V₂Sn₂S₅Se₃ in Pm, no. 6 was studied in HLE17, where its calculated band gap equals 0.00 eV. Zr4MoN4 in I4/m (+0.75% biaxial strain in the (001) plane) was studied in MS-PBEl, where its density of states within about 0.2 eV of the Fermi energy equals 0.244 states/eV per atom, its energy relative to the unstrained structure equals 2.231 meV atom⁻¹ and its average in-plane normal stress (+ tensile, − compressive) equals 4.121 GPa. Within optB86b-vdW, divanadium carbide in Pnma, no. 62 is found to have a reflectivity at 589 nm of 57.40 %, a real refractive index (589 nm) of 4.032, an optical constant k at λ = 589 nm of 3.541, a real refractive index (193 nm) of 1.599 and an optical constant k at λ = 193 nm of 2.684. Within DFT-r2SCAN, Co₃Pd in P6₃/mmc, no. 194 (spin polarization neglected) is found to have a unit-cell edge length a of 5.063 Å, a unit-cell parameter c of 4.070 Å, a mass density of 10.41 g/cm3 and an average distance from each atom to its closest neighbor of 2.441 Å. Within DFT-HSE06, chalcopyrite CuAlS2 in I-42d (+0.5% biaxial strain in the (001) plane) is found to have a calculated lowest direct band-gap energy E_dir of 3.175 eV, a directionally averaged hole effective mass (harmonic mean) of 0.793 m₀, an energy relative to the unstrained structure of 0.182 meV atom⁻¹ and an average in-plane normal stress (+ tensile, − compressive) of 0.654 GPa. In experiments on unstrained CuAlS2 (I-42d), the band gap is 3.5 eV (optical absorption and thermoreflectance) and the hole mass is 1.1 m_e (single crystal, heavy holes, topmost valence band V1, from exciton translation mass 1.0-1.3, exciton reflectivity analysis). Within DFT (LDA), YFeB in P4/nmm (remark: doubtful) is found to have an elastic constant C44 of 42.92 GPa, a νH of 0.218, a longitudinal sound speed in the polycrystalline material of 4.816 km s⁻¹, a polycrystalline shear wave velocity of 2.891 km s⁻¹ and a θD from elastic constants of 385.3 K. Fe₁₁Si in Cmmm, no. 65 (ferromagnetically ordered) was studied in DFT-r2SCAN (remark: doubtful), where its cell volume per atom equals 11.7 Å^3/atom. Within DFT-HSE06, Ca₂MnBiO₆ in C2/m, no. 12 is found to have a net magnetization of 0.36 μ_B/atom. Within DFT-PBEsol, Hg₂Cd₃S₄Te in R3m, no. 160 is found to have a cell volume per atom of 26.7 Å^3/atom. Within PET-OMAD-S (machine-learned potential), CaCu in Pm3̄m, no. 221 (lattice fixed to that of CaZn) is found to have a compression modulus of 28 GPa. BaSrTl₂I₆ in R3, no. 146 (uniaxial strain ∥ [0001]: +1.5%) was studied in DFT-PBEsol (remark: doubtful), where its electron band mass equals 0.95 m₀. Within vdW-DF3-opt2, HfTi₃N₂ in P4mm, no. 99 (uniaxial strain ∥ [001]: +1.5%) is found to have a density of states within about 0.2 eV of the Fermi energy of 0.505 states/eV per atom.